Simulation summary

δ-WN in P-6m2, (11-20) surface, 8.6 Å film
functional: GGA-PBE
E_vac − EF: 4.49 eV
lab value: WN (phase not stated): work function = 5 eV

ε-FeSi-type NiSi, (001) surface plane, 13.4 Å film
functional: r²SCAN
E_vac − EF: 4.74 eV
lab value: NiSi (Pnma): work function = 4.82 eV

BeAlB, (110) film, about 9 Å thick
functional: GGA-PBEsol
E_vac − EF: 4.63 eV

tetragonal RuAl2 in I4/mmm, #139, (100) surface plane, 15.6 Å film
functional: GGA-PBE
E_vac − EF: 4.32 eV

SbNbSe4, substitutional Pb impurity at the Sb site in a sheet, under +3% of biaxial strain in its plane, 25% Pb
functional: r²SCAN
E_vac − EF: 5.68 eV

TaWO4 in Cmmm, (100) surface, 14.0 Å film
functional: GGA-PBEsol
E_vac − EF: 4.51 eV

NiAs-type VP in P63/mmc, (10-10) surface, 8.0 Å film
functional: PW91
E_vac − EF: 4.60 eV

gamma′-Cu3Al, (001) surface plane, 9.1 Å film
functional: GGA-PBE
E_vac − EF: 4.51 eV

cubic SrSi2, (001) surface plane, 8.1 Å film
functional: r2SCAN+D4
E_vac − EF: 3.60 eV

monoclinic PbSi3CGe3 in Cm, #8, (010) surface plane, 11.5 Å film
functional: GGA-PBEsol
E_vac − EF: 4.38 eV

Fe3Al in Fm-3m, (110) surface, 6.1 Å film
functional: LDA
E_vac − EF: 5.02 eV

In2GaPSb2 in Imm2, (010) surface, 13.3 Å film
functional: PBE+D3(BJ)
E_vac − EF: 4.32 eV

tetragonal ZrCuSiAs in P4/nmm, #129, (100) surface plane, 5.5 Å film
functional: GGA-PBE
E_vac − EF: 4.52 eV

hexagonal ZnAg3 in P63/mmc, #194, (0001) surface plane, 11.6 Å film
functional: r²SCAN
E_vac − EF: 4.64 eV

Ba2PdO3, (100) film, about 10 Å thick, with Pb for the outermost Ba
functional: r²SCAN
E_vac − EF: 4.10 eV

tetragonal FeGa3 in P42/mnm, #136, (001) surface plane, 16.5 Å film
functional: revPBE
remark: doubtful
E_vac − EF: 4.36 eV

orthorhombic Al2Cu in Immm, #71, (001) surface plane, 4.1 Å film
functional: RPBE
E_vac − EF: 4.33 eV

hexagonal HfN in P63/mmc, #194, (10-10) surface plane, 5.5 Å film
functional: MS2
E_vac − EF: 3.90 eV
lab value: HfN (Fm-3m): work function = 3.7 eV

orthorhombic CoMnCTe in Pmn21, #31, (100) surface plane, 4.4 Å film
functional: GGA-PBEsol
E_vac − EF: 4.67 eV

B2 AlNi, (110) surface plane, 10.2 Å film
functional: r²SCAN
E_vac − EF: 4.86 eV
lab value: work function = 4.81 eV (CsCl structure (B2), (110) face, photoemission low-energy cutoff)

orthorhombic RuAl2N3 in Pmmn, #59, (010) surface plane, 8.3 Å film
functional: GGA-PBEsol
E_vac − EF: 3.96 eV

W2MoN3 in P-6m2, (11-20) surface, 7.1 Å film
functional: GGA-PBEsol
E_vac − EF: 4.56 eV

Pt3Zn, (111) film, about 9 Å thick
functional: revPBE
E_vac − EF: 5.03 eV

rhombohedral RuCuAl4 in R-3m, #166, (11-20) surface plane, 8.2 Å film
functional: revPBE
E_vac − EF: 4.12 eV

TiNiSi2 in Pmn21, (100) surface, 7.6 Å film
functional: r²SCAN
E_vac − EF: 4.34 eV

hexagonal RuNiAl6 in P-6m2, #187, (11-20) surface plane, 6.3 Å film
functional: GGA-PBE
E_vac − EF: 4.67 eV

PtTe2, (10-10) film, about 10 Å thick, with Se for the outermost Te
functional: GGA-PBEsol
E_vac − EF: 5.30 eV

tetragonal Ta3Mo3N4 in P4mm, #99, (110) surface plane, 8.5 Å film
functional: r2SCAN+rVV10
E_vac − EF: 3.58 eV

WMo5 in C2/m, (100) surface, 7.7 Å film
functional: rev-vdW-DF2
E_vac − EF: 4.48 eV

Bi2S3, P substituting for S (3-fold site) in a sheet, 8.33% P
functional: PBE+D3(BJ)
remark: doubtful
E_vac − EF: 6.20 eV

tetragonal PtNiAl2 in I4/mmm, #139, (100) surface plane, 4.1 Å film
functional: r²SCAN
E_vac − EF: 4.85 eV

rhombohedral TaS2 in R-3m, #166, sheet, 1 layer
functional: PBE+D3(BJ)
E_vac − EF: 5.00 eV
lab value: TaS2 (P63/mmc): work function = 5.6 eV